Calculated properties

Within DFT (r2SCAN), ordered SrSe0.5S0.5 (space group P4/mmm) is found to have a density ρ of 4.055 g cm⁻³, an average nearest-neighbour interatomic distance of 3.083 Å, an average distance between Se and its 6 nearest neighbours of 3.083 Å and an average distance between S and its 6 nearest neighbours of 3.083 Å.
Sn2GeN4 (space group P21/m) was studied in DFT-PBEsol, where its density ρ equals 5.733 g cm⁻³, its average nearest-neighbour interatomic distance equals 1.922 Å, its lattice parameter a equals 8.519 Å, its cell parameter along the b axis equals 3.308 Å, its cell length c equals 8.605 Å and its ∠(a, c) of the conventional cell equals 119.0 °.
MgMn6Sn5Ge (space group P6mm) was studied in DFT (r2SCAN), where its density ρ equals 6.984 g cm⁻³, its average nearest-neighbour interatomic distance equals 2.773 Å, its lattice parameter a equals 5.523 Å, its cell length c equals 9.181 Å, its average distance between Sn and its 6 nearest neighbours equals 2.803 Å and its average distance between Ge and its 6 nearest neighbours equals 2.813 Å.
AlB3P4 (space group P-43m) was studied in DFT-PBEsol, where its density ρ equals 2.784 g cm⁻³, its average nearest-neighbour interatomic distance equals 2.049 Å, its lattice parameter a equals 4.782 Å, its average distance between Al and its 4 nearest neighbours equals 2.226 Å and its average distance between B and its 4 nearest neighbours equals 2.024 Å.
CuAlHfTiO6 (space group R3) was studied in DFT-PBE, where its density ρ equals 6.484 g cm⁻³, its average nearest-neighbour interatomic distance equals 1.931 Å, its lattice parameter a equals 5.176 Å, its cell length c equals 13.67 Å, its average distance between Ti and its 6 nearest neighbours equals 2.016 Å and its average distance between Hf and its 6 nearest neighbours equals 2.111 Å.
Sb3GaSeS3Te2 (space group Cm) was studied in r²SCAN+D3(BJ), where its density ρ equals 5.372 g cm⁻³, its average nearest-neighbour interatomic distance equals 2.623 Å, its lattice parameter a equals 18.80 Å, its cell parameter along the b axis equals 3.941 Å, its cell length c equals 7.266 Å and its ∠(a, c) of the conventional cell equals 96.35 °.
Within DFT-PBEsol, ordered BaTe0.75Se0.25 (space group Pm-3m) is found to have a density ρ of 5.182 g cm⁻³, an average nearest-neighbour interatomic distance of 3.434 Å, a lattice parameter a of 6.868 Å, an average distance between Te and its 6 nearest neighbours of 3.434 Å and an average distance between Se and its 6 nearest neighbours of 3.434 Å.
Within DFT-PBEsol, LaPt5 (space group P6/mmm) is found to have a density ρ of 16.88 g cm⁻³, an average nearest-neighbour interatomic distance of 2.753 Å, a lattice parameter a of 5.380 Å, a cell length c of 4.374 Å and an average distance between Pt and its 6 nearest neighbours of 2.684 Å. Experimentally, it has a = 5.393, c = 4.388 Å (diffraction).